First-principles data

Q: What does DFT (PBEsol) give for ordered Si0.5Ge0.5 (Imm2, no. 44) (-0.75% isotropic strain within the (100) plane)?
A: The distance from Ge to its farthest first-shell neighbor is 2.447 angstrom and the strain perpendicular to the (100) plane is 0.396 %.

Task: estimate the r2SCAN meta-GGA result for hexagonal Gd2O3 (P-3m1).
Answer: maximum atom-resolved spin moment 6.752 Bohr magnetons

Task: estimate the DFT (PBEsol) result for ordered Ga0.25Al0.75N (P-4m2, no. 115) (-2.4% isotropic strain within the (110) plane) (remark: without LO-TO splitting).
Answer: maximum zone-center phonon frequency (no LO-TO splitting) 824 cm-1

Q: What does PET-OMat-S (machine-learned potential) give for SnGaFe6 (P-6m2, no. 187) (at p = 2.5 GPa)?
A: The volume is 12.8 Å³/atom.

Task: estimate the DFT (PBE) result for rhombohedral NbKO3 (+1% axial strain along [11-20] at fixed cross-section).
Answer: conduction-band effective mass 0.90 m0

Task: estimate the rVV10 result for PbPt3S4Se4 (P2/m).
Answer: ρ_calc 7.852 g/cm³, average nearest-neighbor distance 2.539 angstrom, cell length a 6.570 angstrom, lattice parameter b 3.769 angstrom, c-axis lattice parameter 10.56 angstrom and β (conventional cell) 90.96 degrees

Q: What does DFT (PBE) give for a sheet of Ga2SeS (remark: doubtful)?
A: The E_vac − E_CBM is 3.86 eV.

Task: estimate the DFT (PBEsol) result for Zn2MgO3 (P3m1, no. 156) (-3% axial strain along [1-100] at fixed cross-section).
Answer: hole effective mass mh* harmonically averaged over directions 0.820 m0, strain energy 7.199 meV atom⁻¹ and σ_uniaxial (tensile > 0) -6.159 GPa

Task: estimate the PBE+D3(BJ) result for SnZnO2 (P4mm, no. 99) (remark: doubtful: the cell is unstable against strain in DFT).
Answer: C11 90.60 GPa, C12 83.84 GPa, C13 9.66 GPa, C33 20.53 GPa and C44 -5.17 GPa

Q: What does r2SCAN meta-GGA give for MoTiN (I-4m2, no. 119) ((001) in-plane biaxial strain of +1.6%, no out-of-plane cell relaxation)?
A: The average nearest-neighbor distance is 2.087 angstrom, the min. Mo–1NN distance is 2.088 angstrom and the distance from Mo to its farthest first-shell neighbor is 2.159 angstrom.

Q: What does PBE0 give for SnCdF6 (R-3, no. 148) (+3% isotropic strain within the (0001) plane)?
A: The calculated energy band gap is 6.67 eV.

Experiment gives TlAlF4 (I4/mcm) a volume of 14.11 Å³/atom (diffraction).
Q: What does DFT (PBEsol) give for TlAlF4 (I4/mcm)?
A: The volume is 13.7 Å³/atom.

Q: What does optB88-vdW give for TiWRe2Te8 (Pm, no. 6)?
A: The volume is 27.0 Å³/atom.

Q: What does vdW-DF-cx give for Hf3N4 (Fd-3m)?
A: The arithmetic mean of the Voigt and Reuss shear moduli is 96.48 GPa, the Young's modulus (Voigt–Reuss–Hill average) is 254.6 GPa, the C11 is 333.9 GPa, the C12 is 185.6 GPa and the C44 is 115.1 GPa.

Task: estimate the PET-OMat-S (machine-learned potential) result for a sheet of ordered AlSe0.5S0.5.
Answer: E_f -0.79 eV per atom

Task: estimate the PBE+rVV10L result for WSnTe4 (P-6m2, no. 187).
Answer: electronic density of states near the Fermi level (within about 0.2 eV) 0.379 states/eV per atom